* aluminum antimonide, (111) biaxial strain, ε = +1.5%: GW (G0W0@PBE) theoretical band-gap energy 1.5 eV [measured: unstrained AlSb (F-43m): band gap 1.68 eV (27 K)]
* CoPtPdAg [#47]: PBE ΔE$_{f}$ 0.1 eV atom⁻¹